DFT results

- N$_2$NbTa (P-6m2, hexagonal): DFT-PBE lattice constant a 2.977 Å, c-axis lattice parameter 5.597 Å, D$_{calc}$ 11.67 g cm⁻³, average nearest-neighbor distance ⟨d$_{NN}$⟩ 2.214 Å
- KNa$_2$S$_3$ (Amm2, orthorhombic), uniaxially strained by +2.25% along [100]: PET-OMAD-S (machine-learned potential) volume per atom 25 Å^3/atom
- CCrNTi (R3m, rhombohedral): DFT-PBEsol (remark: not the ground state) N(E) within ~0.2 eV of E$_F$ 0.748 states/eV per atom, avg. Fermi velocity v$_F$ 2.353 10⁵ m/s, spin polarization around the Fermi energy 43.28 %, largest local magnetic moment (spin contribution) 1.637 μB
- Se$_4$SnZr (P-3m1, trigonal): PET-MAD-S 1.6 (machine-learned potential) (remark: doubtful: it includes the strain energy of another functional's geometry) formation energy -1.0 eV per atom
- Cu$_5$In$_3$O$_4$ (Cm, monoclinic): DFT-r2SCAN volume per atom 16 Å^3/atom
- Pb2ZrTiO6 (I4mm), +1% uniaxial strain along [001]: PET-MAD-S 1.6 (machine-learned potential) volume per atom 14 Å^3/atom
- LiInO2 (P4/nmm), +0.75% biaxial strain in the (001) plane: GW (G0W0 from PBEsol) theoretical smallest valence-to-conduction band gap at the same k-point 2.672 eV
- PbSe (lead(II) selenide) (Cmcm, orthorhombic): PET-MAD-S 1.6 (machine-learned potential) (remark: doubtful: it includes the strain energy of another functional's geometry) formation energy -0.6 eV per atom; vs expt.: PbSe (Fm-3m): formation enthalpy -99.5 kJ/mol (298.15 K, recalculated from 473-573 K data, electrochemical cell)
- BiLi$_2$NbO$_6$ (R3, rhombohedral), ε$_{biax}$ = +4.5% in the (0001) plane, all other strains zero: DFT-PBEsol strain-induced change in total energy 32.68 meV/atom, ⟨σ$_∥$⟩ (tension positive) 9.601 GPa
- Ge2Ga2Se5 (P-3m1): DFT (LDA) formation energy -0.4 eV per atom
- Li$_6$TeO$_6$ (lithium orthotellurate) (R-3, rhombohedral): PET-MAD-S 1.6 (machine-learned potential) volume per atom 10 Å^3/atom; vs expt.: volume 9.69 Å³/atom (diffraction)
- AlCo$_6$Mo (P-6m2, hexagonal), biaxial ε$_∥$ = -0.8%, (11-20) plane: EAM (force field) strain-induced change in total energy 0.675 meV/atom, ⟨σ$_∥$⟩ (tension positive) -1.015 GPa
- Au$_2$O$_3$Sc$_2$Se$_3$ (C2, monoclinic): DFT-PBEsol shortest bond length from Sc to its first coordination sphere 1.945 Å, longest Sc bond length in the first coordination shell 1.945 Å
- Al$_8$HfMn$_4$ (I4/mmm, tetragonal): BLYP theoretical VBM–CBM gap 0.0 eV
- Al$_4$Ni$_3$ (C2/m, monoclinic): MEAM (force field) (remark: doubtful: it relaxed to a cell whose proportions differ from the given one's by over 8%) G$_{VRH}$ 45.68 GPa, Hill Young's modulus E$_H$ 120.8 GPa
- As$_2$In$_4$PSb (Amm2, orthorhombic), uniaxially strained by -0.8% along [010]: MACE-MPA-0 (machine-learned potential) volume per atom 30 Å^3/atom
- PbHfO$_3$ (lead hafnate) (P4mm, tetragonal): DFT-PBEsol volume per atom 14 Å^3/atom; vs expt.: PbHfO3 (Pbam): volume 14.12 Å³/atom (diffraction)
- GaInN$_2$ (P3m1, trigonal): PET-OMAD-S (machine-learned potential) G$_{VRH}$ 66.58 GPa, Hill Young's modulus E$_H$ 174.0 GPa, c$_{11}$ 240.0 GPa, c$_{12}$ 109.1 GPa, c$_{13}$ 89.19 GPa, c$_{33}$ 300.1 GPa
- MnO$_6$OsSr$_2$ (P4/mmm, tetragonal): PET-OMat-S (machine-learned potential) G$_{VRH}$ 56.04 GPa, Hill Young's modulus E$_H$ 146.7 GPa, c$_{11}$ 214.5 GPa, c$_{12}$ 84.37 GPa, c$_{13}$ 77.07 GPa, c$_{33}$ 245.8 GPa
- Na2PtO3 (Fddd): WC direction-averaged hole mass m$_h$ (harmonic mean) 1.895 m0
- N$_5$Nb$_4$V (I4/mmm, tetragonal): MACE-MPA-0 (machine-learned potential) bulk modulus 269 GPa
- 27R-SiC (R3m): GFN1-xTB (tight binding) direction-averaged hole mass m$_h$ (harmonic mean) 0.927 m0; vs expt.: SiC (6H, P63mc): hole mass 1 m_e (p-type, Hall measurements)
- γ-gallium(II) selenide (R3m, rhombohedral), biaxial ε$_∥$ = -1%, (0001) plane: PET-OMAD-S+D3(BJ) (machine-learned potential) strain-induced change in total energy 1.817 meV/atom, ⟨σ$_∥$⟩ (tension positive) -1.274 GPa
- tetragonal cesium superoxide: SevenNet-l3i5 (machine-learned potential) lowest optical phonon frequency at Γ (imaginary shown as negative) 102.9 1/cm